When KEuCuH4 in P21/m is calculated with r²SCAN, the net magnetization is 1.0 Bohr magnetons per atom. When Rb3Rh2IrSe6 in C2/m is calculated with r²SCAN, the shortest Ir–Se bond length is 2.54 angstrom, the shortest Rh–Se bond length is 2.54 angstrom and the shortest Rb–Se bond length is 3.35 angstrom. We ran r2SCAN+rVV10 on tetragonal AgBi₂Ca in P4/nmm, No. 129 and found that its EFG Vzz (Ca) is 0.16 ×10²¹ V/m², its asymmetry parameter of the electric field gradient at Ca is 0.00, its magnitude of e²qQ/h at the Ca site is 0.162 MHz, its highest nuclear quadrupole resonance frequency of calcium is 0.035 MHz, its EFG Vzz (Ag) is 0.45 ×10²¹ V/m² and its asymmetry parameter of the electric field gradient at Ag is 0.00. When trigonal O₆PbUZr in P3̄1c, No. 163 is calculated with r²SCAN, the E_above_hull is 82 meV/atom, the crystal binding energy relative to isolated atoms is 6.39 eV/atom, the ρ_calc is 7.32 g/cm3 and the E_form (SOC) is -2.935 eV/atom. When tetragonal Ga₃KRb in I4/mmm, No. 139 is calculated with r²SCAN, the electron occupation of the 4p subshell per rubidium atom is 6.0, the normalized first moment of the occupied Rb 4p projected density of states about the VBM is -12.94 eV, the electron occupation of the 3p subshell per potassium atom is 6.0, the normalized first moment of the occupied K 3p projected density of states about the VBM is -16.08 eV, the electron occupation of the 4s subshell per gallium atom is 1.2 and the normalized first moment of the occupied Ga 4s projected density of states about the VBM is -6.00 eV. When orthorhombic AgS₄Sc₆ in Cmcm, No. 63 is calculated with r²SCAN, the mean Bader basin volume V_Bader of Ag is 36.0 Å³, the mean Bader basin volume V_Bader of Sc is 12.5 Å³ and the mean Bader basin volume V_Bader of S is 24.6 Å³. When LaMoF6 in C2/m is calculated with r2SCAN+U, the magnitude of e²qQ/h at the Mo site is 3.79 MHz and the highest nuclear quadrupole resonance frequency of molybdenum is 1.08 MHz. When CaNi2(AsO4)2 in R-3 is calculated with r2SCAN+U shifted to the HSE06 gap, the RI at 589 nm (polarization ⊥ c) is 1.91 and the refractive index along the c axis at 589 nm is 1.90. We ran r²SCAN on monoclinic AgC₂N₂Na in C2/c, No. 15 and found that its atomic volume is 17 Å3/atom. In experiments on AgC2N2Na (C2/c), the volume is 17.61 Å³/atom (diffraction). When orthorhombic Cl₆O₂Os₂Pb in Immm, No. 71 is calculated with r2SCAN+rVV10, the effective hole mass parallel to a is 0.14 mₑ, the effective mass of holes in the b direction is 22 mₑ and the mh* along c is 35 mₑ. We ran r²SCAN on PdGeTeO6 in P-31c and found that its mean Bader basin volume V_Bader of Pd is 14.7 Å³, its mean Bader basin volume V_Bader of Ge is 6.1 Å³, its mean Bader basin volume V_Bader of Te is 8.6 Å³ and its mean Bader basin volume V_Bader of O is 12.2 Å³. When monoclinic C₁₂H₁₂CuN₁₂ in C2/c, No. 15 is calculated with r2SCAN+rVV10, the me* (DOS) is 18 mₑ, the effective density of states in the conduction band at 300 K is 1.9e+21 cm^-3, the splitting between the lowest CB and the next like-spin CB is 0.00 eV, the m*_DOS,h is 13 mₑ, the effective density of states at the valence band edge at 300 K is 1.2e+21 cm^-3 and the energy separation to the next valence band of the same spin is 0.00 eV. We ran r2SCAN+rVV10 on monoclinic As₄Ca₂Na₄Si in Cc, No. 9 and found that its atomic volume is 24 Å3/atom. We ran HSE on monoclinic BrCl₃V in P2₁/m, No. 11 and found that its max abs(m) in V atomic spheres is 0.89 μ_B. When orthorhombic CoNiP₂ in Pmc2₁, No. 26 is calculated with r²SCAN, the EFG Vzz (Co) is 0.38 ×10²¹ V/m², the asymmetry parameter of the electric field gradient at Co is 0.62, the magnitude of e²qQ/h at the Co site is 3.81 MHz, the highest nuclear quadrupole resonance frequency of cobalt is 0.784 MHz, the EFG Vzz (Ni) is -1.77 ×10²¹ V/m² and the asymmetry parameter of the electric field gradient at Ni is 0.65. When cubic Ni₅PdTe₈ in F4̄3m, No. 216 is calculated with r²SCAN, the mean Bader basin volume V_Bader of Ni is 13.3 Å³, the mean Bader basin volume V_Bader of Pd is 23.2 Å³ and the mean Bader basin volume V_Bader of Te is 27.9 Å³. We ran r²SCAN on cubic PtZr₃ in Pm3̄n, No. 223 and found that its formation energy from the elements is -0.6 eV/atom. We ran r²SCAN on tetragonal Ba₂BiGe₃Mg₄ in P4̄m2, No. 115 and found that its interband contribution to ε2 at 0.5 eV is 4.8, its interband contribution to ε2 at 0.75 eV is 6.6, its interband contribution to ε2 at 1 eV is 4.4, its interband contribution to ε2 at 1.25 eV is 4.1, its interband contribution to ε2 at 1.5 eV is 6.0 and its interband contribution to ε2 at 2 eV is 14. When tetragonal FHgRb in P4/nmm, No. 129 is calculated with r2SCAN+rVV10, the in-plane (ab) hole effective mass is 0.92 mₑ and the mh* along c is 1.2 mₑ. When Sr3Ni4Al2 in C2/m is calculated with r²SCAN, the electron occupation of the 3d subshell per nickel atom is 9.0, the band center ε_3d − EF of occupied Ni states is -1.61 eV, the electron occupation of the 3p subshell per aluminum atom is 2.8 and the band center ε_3p − EF of occupied Al states is -2.50 eV. We ran r2SCAN+rVV10 on monoclinic AsBa₁₂Pt₅ in C2/m, No. 12 and found that its Ba-5d N(EF) per eV per Ba atom is 0.65, its Pt-5d N(EF) per eV per Pt atom is 0.039, its As-4s N(EF) per eV per As atom is 0.023 and its As-4p N(EF) per eV per As atom is 0.65. We ran r²SCAN on Hf2Cd in I4/mmm and found that its mean net atomic charge of Hf from Bader analysis is 0.48 e and its mean net atomic charge of Cd from Bader analysis is -0.77 e. We ran r²SCAN on monoclinic Mn₂Zn₅ in C2/c, No. 15 and found that its density of states at the Fermi level is 0.39 per eV per atom. We ran r²SCAN on LaY5N6 in C2/m and found that its formation energy from the elements is -1.9 eV/atom.